DFT results

compound, expt., theory, length of lattice vector a [Å], length of lattice vector b [Å], cell parameter along the c axis [Å]
wurtzite-stannite Cu₂CdSiS₄, "a = 7.6, b = 6.48, c = 6.25 Å (diffraction, on the paper's own axes)", vdW-DF2, 7.872, 6.700, 6.473